{"compound": "Ho₅CoBi₂", "space_group": "Pnma", "method": "r²SCAN+rVV10", "volume [Å³/atom]": 26.3}
{"compound": "CsPr(CO3)2", "space_group": "C2/c", "method": "r²SCAN+rVV10", "volume [Å³/atom]": 15.2, "experiment": "CsPr(CO3)2 (P-1): volume = 14.95 Å³/atom (diffraction)"}
{"compound": "YNi6Ge4", "space_group": "P-6m2", "method": "DFT (r2SCAN)", "volume [Å³/atom]": 13.5}
{"compound": "Ni₇PdSi₈", "space_group": "P1̄", "method": "DFT (r2SCAN)", "volume [Å³/atom]": 12.3}
{"compound": "LaSn", "space_group": "Cmcm", "system": "spin polarization neglected", "method": "DFT (r2SCAN)", "volume [Å³/atom]": 32.3}
{"compound": "FeNi₁₅Sb₄", "space_group": "P2₁/m", "method": "DFT (r2SCAN)", "volume [Å³/atom]": 12.2}
{"compound": "Ti4GeN2", "space_group": "P63/mmc", "method": "DFT (r2SCAN)", "volume [Å³/atom]": 12.6}
{"compound": "ScIr₂In", "space_group": "P4/mmm", "method": "DFT (r2SCAN)", "volume [Å³/atom]": 16.5}
{"compound": "Na2MgCrF7", "space_group": "Imma", "method": "r²SCAN+U", "volume [Å³/atom]": 12.2}
{"compound": "BaAs₂", "space_group": "Pc", "method": "DFT (r2SCAN)", "volume [Å³/atom]": 30.2, "experiment": "volume = 28.99 Å³/atom (diffraction)"}
{"compound": "PrZnSbO", "space_group": "P4/nmm", "method": "DFT (r2SCAN)", "volume [Å³/atom]": 21.2}
{"compound": "lithium nickel oxide", "space_group": "C2/m", "method": "DFT (r2SCAN)", "volume [Å³/atom]": 8.3}
{"compound": "Ag₄In₄PoO₄(SeO₄)₇", "space_group": "Cm", "method": "r²SCANh", "volume [Å³/atom]": 14.8}
{"compound": "CaGd₂Te₄", "space_group": "P2/m", "method": "DFT (r2SCAN)", "volume [Å³/atom]": 35.5}
{"compound": "Li₃CuO₃", "space_group": "P4₂/mnm", "method": "r²SCAN+U", "volume [Å³/atom]": 9.6}
{"compound": "Bi₁₁In₂₀GaSe₄₈", "space_group": "F222", "method": "HSEsol", "volume [Å³/atom]": 28.0}
{"compound": "Sc₅SiTe₅", "space_group": "C2/m", "method": "DFT (r2SCAN)", "volume [Å³/atom]": 26.5}
{"compound": "Mo₃RuB₃", "space_group": "Cmcm", "method": "DFT (r2SCAN)", "volume [Å³/atom]": 10.9}
{"compound": "Hf7ZrO16", "space_group": "P1", "method": "r²SCAN+rVV10", "volume [Å³/atom]": 11.1}
{"compound": "half-Heusler MnCoSb", "space_group": "F-43m", "method": "DFT (r2SCAN)", "volume [Å³/atom]": 16.6}
{"compound": "Mn₃Pt₇", "space_group": "C2/m", "method": "DFT (r2SCAN)", "volume [Å³/atom]": 14.9}
{"compound": "TiTaRe₂", "space_group": "Fm3̄m", "method": "DFT (r2SCAN)", "volume [Å³/atom]": 15.6}
{"compound": "MnPd₅Sb", "space_group": "P4/mmm", "method": "DFT (r2SCAN)", "volume [Å³/atom]": 16.7}
{"compound": "HfTaC₂", "space_group": "R3̄m", "method": "DFT (r2SCAN)", "volume [Å³/atom]": 11.8}